formula & space group & case & method & atomic volume [Å3/atom] & expt. \\
\hline
CdMgS2 & P2/m, monoclinic & - & r²SCAN+rVV10 & 24 & - \\
tin carbide (SnC) & P-3m1, trigonal & - & r²SCAN+rVV10 & 23 & - \\
O5SnZn3 & Pmma, orthorhombic & - & r²SCAN+rVV10 & 12 & - \\
Na2MnO4 & Cmcm & - & r²SCAN+U & 13 & - \\
Al2BiO5 & Pmc21, orthorhombic & - & r²SCAN+rVV10 & 11 & - \\
Zn4FeScO7 & P63/mmc & - & r²SCAN+U & 12 & - \\
Co2Pd5Sc4Sn4 & P-42m, tetragonal & - & r2SCAN meta-GGA & 18 & - \\
CoS2Se6Ti3 & C2/m, monoclinic & - & r²SCAN+rVV10 & 20 & - \\
CoGa2O6Pt & Pbam, orthorhombic & - & r²SCAN+U & 11 & - \\
Se4SiZr & P21/c, monoclinic & - & r²SCAN+rVV10 & 26 & - \\
As5Nb2Ti & C2/m, monoclinic & treated as non-magnetic & r²SCAN+rVV10 & 18 & - \\
GeNa2Zn & P63/mmc, hexagonal & - & r2SCAN meta-GGA & 21 & GeNa2Zn (Cmcm): volume = 23.45 Å³/atom (167 K, diffraction) \\
V4MoS4 & I4/m & - & r2SCAN meta-GGA & 15 & - \\
Ba3InP4W & P-1, triclinic & - & r2SCAN meta-GGA & 29 & - \\
Ti3VFe4Sb4 & I-42m & - & r2SCAN meta-GGA & 18 & - \\
Co3O4Zn & I-42m, tetragonal & - & r²SCAN+U & 12 & - \\
Ba3La2Sb4 & I4/mmm, tetragonal & - & r2SCAN meta-GGA & 44 & - \\
AgGa2Pd & P-3m1, trigonal & - & r2SCAN meta-GGA & 17 & - \\
strontium zinc oxide (SrZnO2) & Cmcm, orthorhombic & - & r²SCAN+U & 14 & SrZnO2 (Pnma): volume = 13.90 Å³/atom (diffraction) \\
AgCeSe2 & I41md, tetragonal & - & r2SCAN meta-GGA & 27 & - \\
Ag2F6Ru & P42/mnm, tetragonal & - & r2SCAN meta-GGA & 16 & - \\
AgNbO6SrTi & I-4, tetragonal & - & r2SCAN meta-GGA & 12 & - \\
Al2MnPd2 & I4mm, tetragonal & - & r2SCAN meta-GGA & 14 & - \\
O5Rh2Zn & Cc, monoclinic & - & r2SCAN meta-GGA & 10 & - \\